Calculated properties

According to r2SCAN+U, tetragonal K2CrI4F (P4/mmm) has a magnetic moment per atom of 0.00 μ_B/atom.
At the r2SCAN+rVV10 level, tetragonal PrZrSb (I4/mmm) shows a density ρ of 7.20 g cm⁻³ and a density of states at the Fermi level of 0.771 per eV per atom.
According to r2SCAN+U, monoclinic Li2MnSiO4 (Pc) has a V/N of 10.6 Å^3/atom. As measured, Li2MnSiO4 (Pmn21) has a volume of 10.52 Å³/atom (295 K, diffraction).
At the r²SCAN level, tetragonal CaHg2Zn2 (I4/mmm) shows a density ρ of 8.72 g cm⁻³, an energy above the convex hull of competing phases of 89 meV per atom, a crystal binding energy relative to isolated atoms of 1.46 eV/atom and a density of states at the Fermi level of 0.41 per eV per atom.
At the r2SCAN+rVV10 level, tetragonal Na2CaAs (P4/nmm) shows a formation energy from the elements of -0.68 eV/atom.
At the GGA-PBE level, Nb3B8 (Fmmm) shows a calculated Eg of 0.00 eV.
At the r2SCAN+rVV10 level, monoclinic LiSi2BO6 (C2) shows a density ρ of 2.73 g cm⁻³, an energy above the convex hull of competing phases of 39 meV per atom and a crystal binding energy relative to isolated atoms of 6.31 eV/atom.
At the HSE level, LiLu2NbO6 (Pnnm) shows a V/N of 12.8 Å^3/atom.
According to r²SCAN, monoclinic NaCoTiO4 (P2_1/m) has a magnetic moment per atom of 0.00 μ_B/atom.
According to r²SCAN, rhombohedral Lu2Th3C (R-3m) has a bulk modulus B0 of 62 GPa.
At the r²SCAN level, trigonal Ni2TeO6 (P312) shows a V/N of 12.0 Å^3/atom.
According to r²SCAN, antifluorite Li2Te has a G of 20 GPa and a Young's modulus of 48 GPa.